Computed values

PBE predicts that Hf4PtCd (C2/m) has a V/N of 20.7 Å³ per atom.
LDA gives rock-salt HfC (Fm-3m) a V/N of 12.0 Å³ per atom.
GFN1-xTB (tight binding) gives ZrTa2Si9C12 (P31m) a V/N of 12.1 Å³ per atom.
rigid-ion Morse (force field) gives TiSn2O6 (C2) a V/N of 12.6 Å³ per atom.
PET-OMat-S (machine-learned potential) predicts that Mn2FeGe (Ama2) has a V/N of 12.1 Å³ per atom.
PBE gives ZnSiN2 (P3m1) a V/N of 10.8 Å³ per atom.
PBE predicts that SrCaPt3O8 (R3m) has a V/N of 14.1 Å³ per atom.
r2SCAN predicts that Zn4TeSe2S (P-42m) has a V/N of 23.3 Å³ per atom.
SevenNet-l3i5 (machine-learned potential) gives silver subfluoride (Ag2F) a V/N of 15.6 Å³ per atom. In the lab, it shows a volume of 14.56 Å³/atom (diffraction).
PET-OMAD-S+D3(BJ) (machine-learned potential) gives PbSnO2 (P4/nmm) a V/N of 17.3 Å³ per atom.
LDA predicts that In3GaN4 (Cm) has a V/N of 14.2 Å³ per atom.
rigid-ion Morse (force field) gives cuprite Cu2O a V/N of 13.0 Å³ per atom. Experiment gives Cu2O (Pn-3m) a volume of 12.96 Å³/atom (diffraction).
SevenNet-l3i5 (machine-learned potential) gives LiAg3H4F8 (R-3m) a V/N of 13.3 Å³ per atom.
PBEsol predicts that Al4B4AsP5Sb2 (P1) has a V/N of 17.4 Å³ per atom.
PET-OMat-S (machine-learned potential) gives PbBi (P4/mmm) a V/N of 32.1 Å³ per atom.
PET-OMAD-S (machine-learned potential) predicts that wurtzite AlP has a V/N of 20.5 Å³ per atom.